Computed values

With GGA-PBEsol, we obtain for a two-dimensional (2D) nanosheet of Nb2 Pd1 S6 (isotropic in-plane strain of +1.2%) a density of states within about 0.2 eV of the Fermi level of 0.166 states/eV per atom.

With GGA-PBEsol, we obtain for CaCu5-type LaCo5 a density of states within about 0.2 eV of the Fermi level of 1.588 states/eV per atom, a spin polarisation near the Fermi level of -79.89 % and a largest spin moment on one atom of 1.449 μB. Experimentally, it has an ordered moment of 1.6 μB (for Co, 293 K, time-of-flight neutron powder diffraction).

Calculations on CuAu-type NbIr with revPBE yield a density of states within about 0.2 eV of the Fermi level of 0.846 states/eV per atom and a mean Fermi velocity of 6.000 10⁵ m/s.

Calculations on MnCoSn2O6 (R3) (+3% biaxial strain in the (0001) plane) with GGA-PBE (remark: not the ground state; doubtful) yield a density of states within about 0.2 eV of the Fermi level of 0.098 states/eV per atom and a spin polarisation near the Fermi level of 42.79 %.

Calculations on cubic Mn1 P1 Pt1 (F-43m, #216) with GGA-PBEsol yield a density of states within about 0.2 eV of the Fermi level of 0.331 states/eV per atom, a mean Fermi velocity of 5.297 10⁵ m/s, a spin polarisation near the Fermi level of 99.24 %, a shear modulus (Hill average) of 6.48 GPa, a Young's modulus (Hill average) of 19.17 GPa and an elastic constant C11 of 155.9 GPa.

With GGA-PBE, we obtain for tetragonal Ag1 Ge1 Zr1 (I4/mmm, #139) (ε_[110] = +0.5%, uniaxial) a density of states within about 0.2 eV of the Fermi level of 0.286 states/eV per atom.

Calculations on fluorite-type CoSi2 (Fm-3m, #225) with GGA-PBE yield a density of states within about 0.2 eV of the Fermi level of 0.351 states/eV per atom and a mean Fermi velocity of 7.369 10⁵ m/s.

Calculations on rhombohedral S1 Ta1 Te1 (R3m, #160) with PBE+D3(BJ) yield a density of states within about 0.2 eV of the Fermi level of 0.970 states/eV per atom and a mean Fermi velocity of 2.186 10⁵ m/s.

With DFT-LDA, we obtain for trigonal C2 Mo1 Si1 (P3m1, #156) (under biaxial strain of +1.6% in the (10-10) plane) a density of states within about 0.2 eV of the Fermi level of 0.413 states/eV per atom, an energy relative to the unstrained cell of 7.228 meV/atom and a mean in-plane stress, positive in tension of 7.035 GPa.

Calculations on trigonal As1 N1 Pb1 V1 (P3m1, #156) with r²SCAN yield a density of states within about 0.2 eV of the Fermi level of 0.414 states/eV per atom, a mean Fermi velocity of 6.557 10⁵ m/s, a spin polarisation near the Fermi level of 27.13 % and a largest spin moment on one atom of 1.405 μB.

With GGA-PBEsol, we obtain for cubic Nb (Fm-3m, #225) a density of states within about 0.2 eV of the Fermi level of 1.504 states/eV per atom and a mean Fermi velocity of 4.990 10⁵ m/s.

With rSCAN, we obtain for VNbC2 (P-6m2) a density of states within about 0.2 eV of the Fermi level of 0.554 states/eV per atom and a mean Fermi velocity of 4.573 10⁵ m/s.

With GGA-PBEsol, we obtain for Pt2Pd3Ge2Si3 (P3m1) a density of states within about 0.2 eV of the Fermi level of 0.399 states/eV per atom.

Calculations on trigonal Al1 In5 Pt3 (P3m1, #156) with PW91 yield a density of states within about 0.2 eV of the Fermi level of 0.373 states/eV per atom.

With WC, we obtain for tetragonal Pb2 Pd1 (I4/mcm, #140) a density of states within about 0.2 eV of the Fermi level of 0.497 states/eV per atom.

With GGA-PBE, we obtain for orthorhombic Co1 Ir1 Ru1 W1 (Pmmm, #47) (at the lattice parameters of NbRuIrCo) a density of states within about 0.2 eV of the Fermi level of 0.544 states/eV per atom, a mean Fermi velocity of 4.571 10⁵ m/s and a largest spin moment on one atom of 0.000 μB.

Calculations on tetragonal O6 Sn1 Sr2 Ta1 (P4/mmm, #123) with AM05 yield a density of states within about 0.2 eV of the Fermi level of 0.072 states/eV per atom.

Calculations on cubic Se3 W1 (Pm-3m, #221) with GGA-PBE yield a density of states within about 0.2 eV of the Fermi level of 0.761 states/eV per atom.

Calculations on tetragonal B2 La1 (I4/mmm, #139) with SCAN yield a density of states within about 0.2 eV of the Fermi level of 0.516 states/eV per atom and a mean Fermi velocity of 5.610 10⁵ m/s.

With GGA-PBE, we obtain for CeOTe (P3m1) (-1.6% biaxial strain in the (11-20) plane) (remark: doubtful) a density of states within about 0.2 eV of the Fermi level of 0.733 states/eV per atom and a spin polarisation near the Fermi level of 26.86 %.

Calculations on TiReS3Te (P3m1) with LAK yield a density of states within about 0.2 eV of the Fermi level of 0.648 states/eV per atom.

Calculations on trigonal Bi2 Sb1 Te3 (P-3m1, #164) with DFT-LDA (remark: doubtful) yield a density of states within about 0.2 eV of the Fermi level of 0.631 states/eV per atom.

With GGA-PBE, we obtain for trigonal Au2 Cu1 In1 Sb1 (P3m1, #156) a density of states within about 0.2 eV of the Fermi level of 0.366 states/eV per atom.

Calculations on rhombohedral Ni1 Pt1 (R-3m, #166) with AM05 yield a density of states within about 0.2 eV of the Fermi level of 1.556 states/eV per atom, a mean Fermi velocity of 3.255 10⁵ m/s, a spin polarisation near the Fermi level of -63.12 % and a largest spin moment on one atom of 0.735 μB. In the lab, Ni0.5Pt0.5 (alloy, Fm-3m) shows an ordered moment of 0.28 μB (for Ni, magnetic diffuse neutron scattering).